karrooite (MgTi2O5)
functional: GGA-PBE
remark: doubtful: it includes the strain energy of another functional's geometry
ΔE_f: -2.96 eV/atom
lab value: formation enthalpy -2509 kJ/mol (298 K, NIST-JANAF thermochemical tables)

Ge3Si in C2/m
functional: r2SCAN+rVV10
remark: doubtful: it includes the strain energy of another functional's geometry
ΔE_f: 0.01 eV/atom

YHfC4 in Pmmm
functional: PW91
remark: doubtful: it includes the strain energy of another functional's geometry
ΔE_f: 0.23 eV/atom

Si7C3Ge4 in Imm2
functional: GGA-PBEsol
ΔE_f: 0.26 eV/atom

W2Mo in Cmme
functional: LDA
ΔE_f: 0.00 eV/atom

MgZnSe2 in R-3m
functional: MACE-MPA-0 (machine-learned potential)
ΔE_f: -0.82 eV/atom

Co3PtSi4 in R3
functional: PET-OMat-S (machine-learned potential)
ΔE_f: -0.52 eV/atom

TaW2ZrSe6S2 in Pm
functional: r2SCAN+rVV10
remark: doubtful: it includes the strain energy of another functional's geometry
ΔE_f: -0.88 eV/atom

LaIn2ScO6 in R3
functional: GGA-PBEsol
ΔE_f: -2.59 eV/atom

Ge3Si7 in Imm2
functional: optB88-vdW
ΔE_f: 0.03 eV/atom

L12 AlCu3 in Pm-3m
functional: PET-OMat-S (machine-learned potential)
ΔE_f: -0.18 eV/atom
lab value: AlCu3 (phase not stated): formation enthalpy -16.8 kcal/mol (298 K)

Al2NP in R-3m
functional: PET-OMAD-S (machine-learned potential)
ΔE_f: -0.56 eV/atom

Ge4STe2Se, 2D slab
functional: LDA
ΔE_f: -0.05 eV/atom

TiNbMo2 in Imm2
functional: GGA-PBE
remark: doubtful: it includes the strain energy of another functional's geometry
ΔE_f: -0.11 eV/atom

NaAuO2 in C2/m
functional: MACE-MPA-0 (machine-learned potential)
ΔE_f: -0.90 eV/atom

Nb2WCN2 in Amm2
functional: GGA-PBEsol
ΔE_f: -0.77 eV/atom